PbVO2(PO4) (P21/c): calculated and measured properties

Volume. Calculations give 12.95 Å³/atom with r2SCAN. In the lab it is 12.87 Å³/atom (diffraction).